A neutral O vacancy (next to 3 Fe and 1 Zr) in Fe2ZrO5 (Cmcm) (48-atom cell) was studied in DD-RSH-CAM, where its calculated occupied-unoccupied gap equals 2.166 eV, its total spin moment per cell equals 2 Bohr magnetons and its maximum spin magnetic moment on a single atom equals 4.330 Bohr magnetons.
Within DFT (LDA), the (101) surface of U2N2Te (I4/mmm) (7.3 Å film) is found to have a specific surface energy of 1.49 J m⁻².
The (0 1 0) face of monoclinic SrAu2Sn2 (P21/m) (4.6 Å thin film) was studied in r2SCAN+SOC, where its calculated E_gap equals 0.00 eV.
Within optB86b-vdW+U+SOC, the (100) surface of PrAgSb2 (P4/nmm) (4.3 Å film) is found to have a magnetic moment of 0.52 μ_B/atom.
Within DFT-r2SCAN, Fe-site Au (next to 3 Co, 7 Fe and 4 Ge) in rhombohedral Fe4CoGe2 (R-3m) (1 of 16 replaced) is found to have a substitution energy of 0.86 eV.
Au3In3S3TeSe2 (Cm) was studied in DFT-PBEsol, where its average distance between Te and its 4 nearest neighbours equals 2.645 Å and its average distance between Se and its 4 nearest neighbours equals 2.505 Å.
Within DFT-HSE06, In substituting for Pd (site 3 of 3) in YPd6Cu6 (C2/m) (1 in 12) is found to have a near-Fermi-level density of states (DOS, window half-width ≈ 0.4 eV) of 0.268 states/eV per atom.
Within mTASK, Y2Ir4Ge3Si (P-4m2) is found to have a near-Fermi-level density of states (DOS, window half-width ≈ 0.4 eV) of 0.395 states/eV per atom.
A neutral N-on-P antisite defect (site 1 of 2) in triclinic Ga7N2P2As3 (P1) (28-atom host supercell, chemical potentials taken from the elemental phases) was studied in DFT-HSE06 (remark: doubtful: it includes the strain energy of another functional's geometry), where its E_f equals 0.89 eV.
cubic ZrPtZn2 (F-43m) was studied in v2-sregTM, where its calculated E_gap equals 0.00 eV.
Within DFT-r2SCAN, a neutral Pb-site vacancy (site 4 of 7) in monoclinic Pb7S5SeTe (Cm) (42-atom simulation cell) is found to have an average outward displacement of the defect's nearest neighbors of 0.109 Å and a maximum host-atom displacement Δr_max of 0.175 Å.
Te-site Sb in orthorhombic Ge4Se3Te (Pmn21) (1 of 4 replaced) was studied in r2SCAN+SOC, where its calculated max. energy gap near E_F equals 0.572 eV and its calculated occupied-unoccupied gap equals 0.000 eV.
The (001) surface of scheelite-type ScVO4 (I41/a) (5.3 Å film) was studied in r2SCAN+D3(BJ), where its specific surface energy equals 0.86 J m⁻².
Bi substituting for Sn in a sheet of HfSn2S6 (1 in 8) was studied in DFT-HSE06, where its E_vac − E_CBM equals 6.77 eV.
Within DFT-r2SCAN, Mg-site Zn (site 1 of 2) in tetragonal Mg3Pt12Ag (P4/mmm) (1 of 6 replaced) is found to have a substitution energy of 1.04 eV.
Ba7Tl13ZnS14 (R3) was studied in DFT-PBEsol, where its maximum spin magnetic moment on a single atom equals 0.303 Bohr magnetons.
The (1 1 0) face of tetragonal WFe2Al (P4/mmm) (4.0 Å thin film) was studied in HSEsol (remark: doubtful), where its workfunction equals 4.60 eV.
The (1 0 0) face of orthorhombic Mg2Y2Cu (Ibam) (6.4 Å thin film) was studied in DFT-PBEsol, where its specific surface energy equals 1.18 J m⁻².
Te substituting for Ti in tetragonal SrTiO3 (I4/mcm) (1 in 8) was studied in DSH (remark: doubtful), where its calculated max. energy gap near E_F equals 1.789 eV. Measurements on SrTiO3 (perovskite, I4/mcm) find a band gap of 3.25 eV (single crystal, 8 K, time-gated photoluminescence).
Within DFT-HSE06, the (0 0 1) face of orthorhombic SrMg2Ag (Cmcm) (12.6 Å thin film) is found to have a workfunction of 3.27 eV.
The (1 0 0) face of tetragonal CaPd2SiP (I4mm) (4.1 Å thin film) was studied in DFT-PBEsol, where its specific surface energy equals 1.21 J m⁻².
Within DFT-PBEsol, In-site Nb in hexagonal Ni3In (P63/mmc) (1 of 6 replaced) is found to have a substitution energy of -1.04 eV.
Within rVV10, a neutral Te-on-Mo antisite (site 1 of 4) in Mo4S4Se3Te (Cm) (24-atom cell, from the pure elements) is found to have an E_f of 5.44 eV.
The neutral H interstitial in cubic ZnSn2 (Fm-3m) (24-site supercell, μ_Sn at the Sn-rich limit) was studied in DFT-r2SCAN, where its E_f equals 1.13 eV.